Calculations on Sn₃Fe₂Mn (space group Cmmm) with r²SCAN yield a volume of 19 Å³ per atom. With Boltzmann equation in r2SCAN, we obtain for Zn₂MoO₇S (space group P2₁) (temperature: 300) a mean lattice thermal conductivity at 300 K by the Boltzmann equation in r2SCAN of 1.22 W/(m K), a lattice thermal conductivity in its worst direction at 300 K by the Boltzmann equation in r2SCAN of 1.14 W/(m K), a ratio of the best direction's lattice thermal conductivity to the worst's at 300 K by the Boltzmann equation in r2SCAN of 1.18, a mean width of the phonons, as a share of their frequency, at 300 K by the Boltzmann equation in r2SCAN of 5.31 % and a share of the lattice thermal conductivity that is tunnelling between modes at 300 K by the Boltzmann equation in r2SCAN of 36.59 %. With isotropic Eliashberg theory in r2SCAN, we obtain for HfTi5N5 (space group C2/m) a superconducting temperature by isotropic Eliashberg theory of 2.8 K. Calculations on ZnCaSe₂ (space group Pmn2₁) with Boltzmann equation in r2SCAN+rVV10 yield a share of the lattice thermal conductivity that is tunnelling between modes at 300 K by the Boltzmann equation in r2SCAN of 6.00 %, a ratio of the best direction's lattice thermal conductivity to the worst's at 300 K by the Boltzmann equation in r2SCAN of 1.57, a lattice thermal conductivity in its worst direction at 300 K by the Boltzmann equation in r2SCAN of 2.45 W/(m K), a mean width of the phonons, as a share of their frequency, at 300 K by the Boltzmann equation in r2SCAN of 2.30 % and a mean lattice thermal conductivity in r2SCAN with dispersion forces at 300 K of 2.9 W/(m K). Calculations on AlInAg₂Te₄ (space group I4̄) with Boltzmann equation in r2SCAN+rVV10 yield a share of the lattice thermal conductivity that is tunnelling between modes at 300 K by the Boltzmann equation in r2SCAN of 5.28 %, a ratio of the best direction's lattice thermal conductivity to the worst's at 300 K by the Boltzmann equation in r2SCAN of 1.08, a lattice thermal conductivity in its worst direction at 300 K by the Boltzmann equation in r2SCAN of 1.38 W/(m K), a mean width of the phonons, as a share of their frequency, at 300 K by the Boltzmann equation in r2SCAN of 3.78 % and a mean lattice thermal conductivity at 300 K by the Boltzmann equation in r2SCAN of 1.45 W/(m K). With r²SCAN, we obtain for Ti₂Zr₂C₃ (space group C2/m) a net magnetic moment of 0.0 μB per atom. Calculations on AgZn2InS4 (space group I-42m) with r²SCAN yield a lattice thermal conductivity in its best direction at 300 K by the Boltzmann equation in r2SCAN of 3.60 W/(m K). With r²SCAN, we obtain for SnBe₂GeSb₄ (space group I4̄) a shear modulus of 37 GPa and a Young's modulus of 91 GPa. Calculations on BaAs (space group P6̄2m) with r2SCAN+rVV10 yield a net magnetic moment of 0.0 μB per atom. Calculations on the (140) surface of CaSnO₃ (calcium stannate) (space group Pnma) with r²SCAN yield a surface energy of 1.5 J/m². Calculations on Pt₅Pd₂Mg (space group I4/mmm) with Ziman's formula (on r2SCAN's electron-phonon coupling, with PBEsol's spin-orbit correction) yield a rise of the phonon-limited resistivity with temperature at 300 K in r2SCAN, with any correction for spin-orbit coupling of 0.351 % per K. With r2SCAN+rVV10, we obtain for SrCeP₂O₈ (space group C2/m) a formation energy of -3.0 eV per atom. Calculations on a GaIn₇Sb₈(311) slab (space group F4̄3m) with r2SCAN+rVV10 yield a surface energy of 0.6 J/m². With HSE06, we obtain for Na3Cu2FeO6 (space group C2/m) (remark: without scattering by spins) a lattice thermal conductivity along a at 300 K by the Boltzmann equation in HSE06 of 9.56 W/(m K), a lattice thermal conductivity along b at 300 K by the Boltzmann equation in HSE06 of 15.33 W/(m K), a lattice thermal conductivity along c at 300 K by the Boltzmann equation in HSE06 of 8.92 W/(m K), a mean lattice thermal conductivity with one isotope of each element at 300 K by the Boltzmann equation in HSE06 of 11.98 W/(m K) and a lattice thermal conductivity in its best direction at 300 K by the Boltzmann equation in HSE06 of 15.33 W/(m K). Calculations on SnZrO₄ (space group Cmmm) with phonons at Γ and the response to a field (r2SCAN) yield a static permittivity, as AMSET was given it of 18.4 and a polar phonon's effective energy of 77 meV. Calculations on SrCoRuO₅ (space group P2₁/c) with r2SCAN+U yield a volume of 12 Å³ per atom. In the lab, ZrN (Fm-3m) shows a volume of 11.99 Å³/atom (diffraction). Calculations on rock-salt ZrN (space group Fm-3m) with PBEsol yield a volume of 12 Å³ per atom. Calculations on Ca3ZnAl4O10 (space group Pca21) with r²SCAN yield a density of 3.28 g/cm³, an energy above competing phases of 9 meV/atom and a cohesive energy of 5.93 eV/atom. Calculations on VMgCsF₆ (space group Imma) (temperature: 300, mass of: Mg, mass: 50.9) with Boltzmann equation in r2SCAN+U, with Mg's mass set to 50.9 yield a mean width of the phonons, as a share of their frequency, at 300 K by the Boltzmann equation in r2SCAN+U, with one element's mass changed of 4.87 %, a share of the lattice thermal conductivity that is tunnelling between modes at 300 K by the Boltzmann equation in r2SCAN+U, with one element's mass changed of 34.24 %, a share of the heat-carrying phonons' scattering that is by four-phonon collisions at 300 K by the Boltzmann equation in r2SCAN+U, with one element's mass changed of 22.4 % and a free path beyond which half of the heat is carried at 300 K by the Boltzmann equation in r2SCAN+U, with one element's mass changed of 1.5 nm. Calculations on CsGeTaS5 (space group P-1) with HSE06 yield a calculated least direct gap of 1.71 eV. Calculations on chalcopyrite cadmium silicon arsenide (space group I4̄2d) with HSE06 with spin-orbit coupling where it matters, at 300 K yield a density-of-states mass of the electrons in HSE06 of 0.09 mₑ. Calculations on ZnCu₂SiTeSe₃ (space group P1) with r2SCAN+rVV10 yield a shear modulus of 30 GPa and a Young's modulus of 80 GPa. Calculations on GeVO₄ (space group I4₁md) with Boltzmann equation in r2SCAN+U (remark: without scattering by spins) yield a ratio of the best direction's lattice thermal conductivity to the worst's at 300 K by the Boltzmann equation in r2SCAN+U of 1.28, a lattice thermal conductivity in its worst direction at 300 K by the Boltzmann equation in r2SCAN+U of 17.19 W/(m K) and a mean lattice thermal conductivity in r2SCAN+U at 300 K of 18.82 W/(m K). Calculations on Pr₂CF₂ (space group P3̄m1) with rev-vdW-DF2 yield a formation energy of -2.3 eV per atom. With r2SCAN+rVV10, we obtain for an Au₃Pd(213) slab (space group I4/mmm) a work function of 5.2 eV. With r²SCAN, we obtain for the (10-10) surface of NdPO4 (space group P6222) a surface energy of 0.6 J/m². Calculations on AgNbZr (space group P4/nmm) with phonons alone in r2SCAN, at 300 K yield a mean free path of electrons at 300 K in r2SCAN, with any correction for spin-orbit coupling of 4.1 nm and a phonon-limited resistivity at 300 K of 28.07 μΩ cm. In the lab, Bi2SeS2 (Pnma) shows a thermal conductivity of 0.72 W/(m K) (polycrystal, 98% dense, 295 K, less the electrons' part, laser flash). Calculations on Bi₂SeS₂ (space group R3̄m) with Boltzmann equation in r2SCAN+rVV10 yield a share of the lattice thermal conductivity that is tunnelling between modes at 300 K by the Boltzmann equation in r2SCAN of 6.00 %, a ratio of the best direction's lattice thermal conductivity to the worst's at 300 K by the Boltzmann equation in r2SCAN of 3.38, a lattice thermal conductivity in its worst direction at 300 K by the Boltzmann equation in r2SCAN of 0.92 W/(m K), a mean width of the phonons, as a share of their frequency, at 300 K by the Boltzmann equation in r2SCAN of 3.50 % and a mean lattice thermal conductivity at 300 K by the Boltzmann equation in r2SCAN of 2.38 W/(m K). With r²SCAN, we obtain for Sn₂Mo (space group P6₂22) a root-mean-square Fermi velocity of 3.40 10⁵ m/s, a plasma frequency along a of 2.78 eV, a plasma frequency along b of 2.78 eV and a plasma frequency along c of 1.57 eV. With r2SCAN+rVV10, we obtain for Ga₄GeSb₂Se (space group I4̄2m) a density of 5.39 g/cm³, an energy above competing phases of 27 meV/atom and a cohesive energy of 3.31 eV/atom. With r²SCAN, we obtain for InCuTeS (space group I2₁2₁2₁) a formation energy of -0.5 eV per atom. With r2SCAN+rVV10, we obtain for In2BiSb (space group I-42d) a volume of 36 Å³ per atom.